PBEsol predicts that K3BiO3 [P213] (-2.25% biaxial strain in the (111) plane) has a ΔE vs. the undeformed cell of 2.622 meV per atom and an average in-plane normal stress (+ tensile, − compressive) of -0.832 GPa. LDA gives TaNbO5 [Pmm2] (remark: doubtful: it includes the strain energy of another functional's geometry) an enthalpy of formation of -3.10 eV/atom. PBEsol gives a two-dimensional (2D) nanosheet of GeSb2Se2Te2 (under an in-plane biaxial strain of +0.75%) (remark: doubtful) an electron affinity of 5.36 eV. optB88-vdW predicts that B4AlSb5 [Imm2] (remark: doubtful: the gap is so narrow that the bands may be inverted) has a me* of 0.31 m₀. ADP (force field) gives ZrNb7 [P2/m] a Hill shear modulus of 50.25 GPa and an E_VRH of 133.6 GPa. LDA gives zinc-blende GaSb (uniaxially strained by -3% along [111]) (remark: without LO-TO splitting) a maximum zone-center phonon frequency (no LO-TO splitting) of 234 cm^-1. As measured, unstrained GaSb (zinc blende, F-43m) has a highest zone-centre phonon of 225.6 cm⁻¹ (Raman scattering). PBE gives Pt3Zn2Al [P4/mmm] (lattice fixed to that of Ni3Zn2Al) a theoretical electronic band gap of 0.00 eV. Tersoff (force field) predicts that Si9C [Imm2] (+6.75% shear deformation between [001] and [010]) has a ΔE vs. the undeformed cell of 20.37 meV per atom and a shear stress σs of 5.449 GPa. PBE+D3 predicts that LiAgIn2Se4 [I-4] has a V/N of 26.9 Å³ per atom. PET-OMat-S (machine-learned potential) predicts that Ag4Ga7Al [Amm2] has a minimum optical phonon frequency ω_min at the Γ point (imaginary modes negative) of 27.34 cm^-1. PBE gives calcite-type MgCO3 (ε = +3.6% along [11-20], all other strain components zero) a ΔE vs. the undeformed cell of 7.956 meV per atom and a uniaxial stress (tension positive) of 7.561 GPa. PBEsol gives Pb2SnS2Se [Imm2] (ε = +2% along [100], all other strain components zero) (remark: doubtful) a longest Pb–X distance (X = first-shell neighbor) of 3.087 Å. PBE predicts that GaAlBN3 [P3m1] (under 3 GPa) has a V/N of 9.4 Å³ per atom. PBE+D3(BJ) predicts that Mo4SSe7 [P3m1] (+0.8% biaxial strain in the (0001) plane) has a strain component in the direction normal to (0001) of -0.315 %. EAM (force field) gives dhcp Al (+1.5% shear deformation between [1-100] and [11-20]) a ΔE vs. the undeformed cell of 0.416 meV per atom and a shear stress σs of 0.535 GPa. PBEsol predicts that hexagonal CdTe [P6_3mc] (uniaxially strained by +0.5% along [1-100]) has a theoretical electronic band gap of 0.70 eV. Experimentally, CdTe (P63mc) has a band gap of 1.47 eV (film, UV-Vis absorption). PBEsol predicts that GaAl2N3 [P3m1] (biaxially strained by -3% in the (0001) plane) has a theoretical electronic band gap of 2.85 eV. In experiments on GaAl2N3 (alloy, P63mc), the band gap is 4.87 eV (film, optical transmittance and reflectance). PBEsol gives 10H-ZnS (uniaxially strained by -2% along [1-100]) a V/N of 19.0 Å³ per atom. Measurements on unstrained ZnS (10-layer polytype, P63mc) find a volume of 19.76 Å³/atom (diffraction). PET-OMat-S (machine-learned potential) gives Mn3S4 [Fd-3m] (remark: not the ground state) an enthalpy of formation of -0.57 eV/atom. r2SCAN predicts that Pd3Al7 [Im-3m] has an enthalpy of formation of -0.56 eV/atom. PBEsol gives a sheet of GaTe (+3% uniaxial strain in its plane, at right angles to a shortest lattice vector, other dimensions held) a ΔE vs. the undeformed cell of 5.017 meV per atom and a uniaxial stress (tension positive) of 1.651 N/m. LDA gives CaPd2P2 [I4/mmm] a theoretical electronic band gap of 0.00 eV. Experimentally, it has a band gap of 0 eV (ThCr2Si2 type, a metal, no gap). rev-vdW-DF2 gives LiPd2Mg [Fm-3m] a V/N of 14.8 Å³ per atom. r2SCAN gives rock-salt PbTe (uniaxially strained by -1.2% along [001]) (remark: without LO-TO splitting) a maximum zone-center phonon frequency (no LO-TO splitting) of 48 cm^-1. Experiment gives unstrained PbTe (Fm-3m) a highest zone-centre phonon of 31.69 cm⁻¹ (300 K, zone-centre TO phonon). PBE+D3(BJ) gives a two-dimensional (2D) nanosheet of Sb4S3SeTe2 (uniaxially strained in-plane by -2.4%, normal to a shortest lattice vector) a theoretical smallest valence-to-conduction band gap at the same k-point of 0.886 eV. PBEsol predicts that HfNb3O8 [C2/m] has a V/N of 11.9 Å³ per atom. PW91 predicts that a two-dimensional (2D) nanosheet of PbSnGeTe4 (remark: doubtful) has an electron work function of 5.16 eV. WC predicts that hexagonal Na3Sb [P63/mmc] (+1.5% biaxial strain in the (0001) plane) has a V/N of 30.2 Å³ per atom. In experiments on unstrained Na3Sb (P63/mmc), the volume is 29.48 Å³/atom (diffraction). HSEsol gives PbSb2Te4 [R-3m] a theoretical smallest valence-to-conduction band gap at the same k-point of 0.389 eV. HSE06@PBE gives In3GaP4 [Amm2] (+0.75% biaxial strain in the (001) plane) a theoretical smallest valence-to-conduction band gap at the same k-point of 1.295 eV. Experiment gives In0.75Ga0.25P (P63mc) a band gap of 1.6 eV (nanostructure, 10 K, photoluminescence assigned to band-to-band emission). PBE predicts that tetragonal SrTiO3 (biaxially strained by -1.2% in the (001) plane) has a strain component in the direction normal to (001) of 0.898 %. MACE-MPA-0 (machine-learned potential) predicts that wurtzite BeS [P6_3mc] has a Hill shear modulus of 55.14 GPa, an E_VRH of 142.4 GPa, a C11 of 194.2 GPa, a C12 of 80.82 GPa, a C13 of 62.58 GPa and a C33 of 221.6 GPa.